Calculations on UReB3 (#194) (+2.4% uniaxial strain along [11-20]) with r2SCAN yield a mean atomic volume of 11.5 Å^3/atom. Measurements on unstrained UReB3 (P63/mmc) find a volume of 11.40 Å³/atom (diffraction).
With PBEsol+D3(BJ), we obtain for Al6NP4As (#156) (at 4 GPa) a computed minimum direct band gap of 0.251 eV.
Calculations on BeAg2GeTe4 (Ama2) (on the lattice of BeAg2SnTe4) with r2SCAN yield a mean nearest-neighbour (NN) spacing of 2.606 Å and a mean bond length between the Ge site and its 4 nearest neighbours of 2.681 Å.
With MS0, we obtain for Pb2SnZnS4 (#6) (at 8 GPa) a directionally averaged hole effective mass (harmonic mean) of 0.385 m_0.
With PBEsol, we obtain for Nb2Fe3Ni4 (#12) a D_calc of 9.089 g/cm^3, a mean nearest-neighbour (NN) spacing of 2.499 Å, an a of 8.270 Å, a lattice parameter b of 3.581 Å, a c lattice constant of 7.728 Å and a β angle of the conventional unit cell of 110.1 °.
Calculations on Ni3Pd2Al (C2/m) with PBEsol+DMFT yield a computed band gap of 0.00 eV.
With r2SCAN, we obtain for YRu3AlSn (#194) (+3.6% biaxial strain in the (0001) plane, other dimensions held) a mean nearest-neighbour (NN) spacing of 2.739 Å, a shortest Y–neighbor distance in the first coordination shell of 3.339 Å and a distance from yttrium to the furthest atom in its first coordination sphere of 3.526 Å.
Calculations on LaYO3 (#148) (-0.75% biaxial strain in the (11-20) plane) with r2SCAN (remark: doubtful) yield a directionally averaged hole effective mass (harmonic mean) of 1.473 m_0.
Calculations on C14H14B2N2O12Pt (P-1) (at 1.5 GPa) with rVV10 yield a lowest zone-center optical phonon frequency (negative if imaginary) of 41.50 cm-1.
With r2SCAN, we obtain for Mg2Pb3GeSn2Te8 (C2/m) a computed minimum direct band gap of 0.488 eV.
With optB88-vdW, we obtain for Ca3PClBr2 (#123) a directionally averaged hole effective mass (harmonic mean) of 0.403 m_0.
With PBEsol, we obtain for Hf2S2SeTe (#11) an optical constant n at 589 nm of 2.943, an optical constant n at 193 nm of 2.087 and a k at 193 nm of 2.053.
With PET-OMat-S (machine-learned potential), we obtain for Lu3TlC (Pm-3m) a longitudinal wave velocity of the polycrystalline aggregate of 4.078 km s⁻¹, a vt (polycrystal) of 2.611 km s⁻¹ and a Debye temperature from elastic wave velocities of 305.5 K.
With vdW-DF2, we obtain for Rb3SeO4F (I4/mcm) a computed band gap of 4.05 eV.
Calculations on PbHfS3 (#160) with GLLB-SC yield a computed band gap of 1.87 eV.
With PBEsol, we obtain for Ru3ZnSi2 (#123) a mean atomic volume of 12.6 Å^3/atom.
Calculations on Y2C3N6 (C2/m) (+1.2% biaxial strain in the (001) plane) with vdW-DF3-opt1 yield a computed band gap of 2.39 eV.
With MS-PBEl, we obtain for SrHOCl (#186) (+2.25% biaxial strain in the (11-20) plane) a mean atomic volume of 20.2 Å^3/atom.
With r2SCAN, we obtain for La2Pd3CuIn4 (#115) (on the lattice of La2Pd3CuAl4) a mean nearest-neighbour (NN) spacing of 2.659 Å and a mean first-shell distance at the In site of 2.539 Å.
With r2SCAN, we obtain for TaNbPt4 (#164) an enthalpy of formation of -0.25 eV/atom.
With HSE06, we obtain for ScInAl2N4 (#65) (at 6 GPa) a distance from aluminum to the furthest atom in its first coordination sphere of 2.161 Å and a volume change of -2.437 %.
With PET-OMat-S (machine-learned potential), we obtain for Ta8Pb (I4/mmm) a mean atomic volume of 19.0 Å^3/atom.
With PET-OMat-S (machine-learned potential), we obtain for Co5Cu (#10) (-1.5% biaxial strain in the (010) plane) a strain energy of 5.512 meV per atom and an average in-plane stress (tensile positive) of -5.387 GPa.
With r2SCAN, we obtain for HfTiO4 (#129) an enthalpy of formation of -3.44 eV/atom. In the lab, HfTiO4 (orthorhombic alpha-PbO2 type, disordered, Pbcn) shows a formation enthalpy of -2034 kJ/mol, or -3.513 eV/atom (powder, 298 K, oxide-melt solution calorimetry with tabulated oxide enthalpies).